Calculated properties

Q: What does PBEsol give for Tl3ClBr2 in P-3m1 (remark: doubtful)?
A: The mean electron effective mass is 0.30 electron masses.

Measurements on unstrained Bi2O2Se (body-centred tetragonal, I4/mmm) find an electron mass of 0.14 m_e (single crystal, in the basal plane, 10 K, ARPES).
Task: estimate the HSE06 result for Bi2O2Se in No. 139 ([001], [100] shear strain component = +1.5%).
Answer: mean electron effective mass 0.19 electron masses

Q: What does r2SCAN give for tetragonal AgInS2?
A: The mean electron effective mass is 0.13 electron masses.

Q: What does HSE06 give for RbHg2ScTe4 in No. 23 ([010], [100] shear strain component = +1.5%)?
A: The mean electron effective mass is 0.52 electron masses.

Q: What does HSE06 give for CTe2 in Pa-3 (remark: doubtful: the result may have an error that comes from the set-up or the analysis)?
A: The mean electron effective mass is 1.76 electron masses.

Task: estimate the r2SCAN result for AgAuGa2S4 in P2221.
Answer: mean electron effective mass 0.13 electron masses

Experiment gives Bi2S3 (Pnma) an electron mass of 0.76 m_e (polycrystal, 3.4e+19 carriers per cm³, 295 K).
Task: estimate the rev-vdW-DF2 result for bismuthinite (Bi2S3) in Pnma (-2% uniaxial strain along [001]).
Answer: mean electron effective mass 0.54 electron masses

Task: estimate the PBEsol result for FeGa3 in No. 136 (-1.5% axial strain in the [100] direction).
Answer: mean electron effective mass 0.86 electron masses

Q: What does r2SCAN give for Rb3AgNa2Li2Te4 in No. 42?
A: The mean electron effective mass is 0.30 electron masses.

Q: What does MGGAC give for SeS in No. 1 (P = 3 GPa)?
A: The mean electron effective mass is 0.92 electron masses.

Task: estimate the r²SCAN+D3(BJ) result for H3PO4 in No. 8.
Answer: mean electron effective mass 0.50 electron masses

Q: What does HSE06 give for MgZn5S6 in No. 21?
A: The mean electron effective mass is 0.21 electron masses.